DFT results

ordered Sc0.5Ga0.5N [P3m1], on the lattice of ScAlN2 by PBE -> lowest optical phonon at the zone centre (negative if imaginary) 143.7 cm⁻¹
ordered TiS1.5Se0.5 [P3m1] by GFN1-xTB (tight binding) (remark: doubtful: it relaxed to a cell whose proportions differ from the given one's by over 8%) -> lowest optical phonon at the zone centre (negative if imaginary) 17.79 cm⁻¹
AlGa2SbAs2 [P3m1] by PBEsol -> lowest optical phonon at the zone centre (negative if imaginary) 43.86 cm⁻¹
ordered Ga0.5Al0.5P [P3m1], -1% uniaxial strain along [11-20] by PBEsol -> lowest optical phonon at the zone centre (negative if imaginary) 86.04 cm⁻¹, mean electronic relative permittivity 9.432, long-wavelength refractive index (mean over directions) 3.071
SnPtS3Se [P3m1] by vdW-DF-C09 -> lowest optical phonon at the zone centre (negative if imaginary) 32.43 cm⁻¹
α-Zr [P63/mmc] by PBE -> lowest optical phonon at the zone centre (negative if imaginary) 76.18 cm⁻¹
IrCoGe [P63/mmc] by MACE-MPA-0 (machine-learned potential) -> lowest optical phonon at the zone centre (negative if imaginary) 67.84 cm⁻¹
GeBi2Se2Te2 [I-4m2] by PET-MAD-S 1.6 (machine-learned potential) -> lowest optical phonon at the zone centre (negative if imaginary) -127.2 cm⁻¹
ordered Sn0.5Si0.5SSe [P2/m] by PBE+D3(BJ) -> lowest optical phonon at the zone centre (negative if imaginary) 94.60 cm⁻¹
Hg3S2Se [R3] by Stillinger-Weber (force field) -> lowest optical phonon at the zone centre (negative if imaginary) 51.32 cm⁻¹
Li2IrOsO6 [R-3] by SevenNet-0 (machine-learned potential) -> lowest optical phonon at the zone centre (negative if imaginary) 97.76 cm⁻¹
ordered PbGe0.5Si0.5O4 [Pmmm] by SevenNet-l3i5 (machine-learned potential) -> lowest optical phonon at the zone centre (negative if imaginary) 22.66 cm⁻¹
MgLa2TiO6 [R-3] by PBEsol -> lowest optical phonon at the zone centre (negative if imaginary) -50.09 cm⁻¹, mean electronic relative permittivity 5.270, long-wavelength refractive index (mean over directions) 2.296, birefringence (extraordinary less ordinary index) -0.072
NaTl-type lithium aluminide, +0.75% biaxial strain in the (001) plane by revPBE -> lowest optical phonon at the zone centre (negative if imaginary) 265.2 cm⁻¹
CuAsBr4 [C2/m] by MACE-MPA-0+D3(BJ) (machine-learned potential) -> lowest optical phonon at the zone centre (negative if imaginary) -46.22 cm⁻¹
Pb2NI [R-3m] by PBE -> lowest optical phonon at the zone centre (negative if imaginary) 33.91 cm⁻¹
CoMo3 [Immm] by EAM (force field) (remark: not the ground state) -> lowest optical phonon at the zone centre (negative if imaginary) 134.5 cm⁻¹
InNbC2 [P6_3mc] by MACE-MPA-0+D3(BJ) (machine-learned potential) -> lowest optical phonon at the zone centre (negative if imaginary) 41.77 cm⁻¹
ordered Ge0.375Si0.625 [Cm], +1.5% uniaxial strain along [100] by GFN1-xTB (tight binding) -> lowest optical phonon at the zone centre (negative if imaginary) 70.60 cm⁻¹
NaNbS2 [P6_3/mmc], -3.6% biaxial strain in the (10-10) plane by PBE -> lowest optical phonon at the zone centre (negative if imaginary) 60.64 cm⁻¹
BAlAsSb [R3m] by PBE -> lowest optical phonon at the zone centre (negative if imaginary) 63.61 cm⁻¹
GeBiInTe4 [I-4m2] by PBEsol -> lowest optical phonon at the zone centre (negative if imaginary) -67.11 cm⁻¹
ordered Sn0.625Si0.375 [P-43m] by GFN1-xTB (tight binding) -> lowest optical phonon at the zone centre (negative if imaginary) -25.08 cm⁻¹
ordered In0.5Al0.5N [P3m1], +1.5% uniaxial strain along [0001] by MACE-MPA-0 (machine-learned potential) -> lowest optical phonon at the zone centre (negative if imaginary) 138.7 cm⁻¹
SrTi2HfO6 [P4/mmm] by SevenNet-0 (machine-learned potential) -> lowest optical phonon at the zone centre (negative if imaginary) -187.8 cm⁻¹
CaMgTe2 [P3m1] by PBEsol -> lowest optical phonon at the zone centre (negative if imaginary) 26.96 cm⁻¹, mean electronic relative permittivity 5.004, long-wavelength refractive index (mean over directions) 2.237, birefringence (extraordinary less ordinary index) -0.009
Sc4AlN5 [I4/mmm] by CHGNet 0.3.0 (machine-learned potential) -> lowest optical phonon at the zone centre (negative if imaginary) -210.9 cm⁻¹
GaBP2 [P-4m2] by LDA -> lowest optical phonon at the zone centre (negative if imaginary) 162.4 cm⁻¹
4H-gold by PBEsol -> lowest optical phonon at the zone centre (negative if imaginary) 30.89 cm⁻¹
Pb4FeTaO8 [Cmmm] by SevenNet-l3i5 (machine-learned potential) -> lowest optical phonon at the zone centre (negative if imaginary) -125.8 cm⁻¹
aluminium orthophosphate (AlPO4) [I-4], +2.4% uniaxial strain along [110] by AM05 -> lowest optical phonon at the zone centre (negative if imaginary) 130.2 cm⁻¹
MgScAlO4 [R3m], +1% biaxial strain in the (0001) plane by PBE -> lowest optical phonon at the zone centre (negative if imaginary) 139.8 cm⁻¹, mean electronic relative permittivity 3.671, long-wavelength refractive index (mean over directions) 1.916, birefringence (extraordinary less ordinary index) -0.119 [lab value: unstrained MgScAlO4 (R-3m): refractive index 1.8148 (at 1690 nm, in the basal plane, Mueller-matrix ellipsometry)]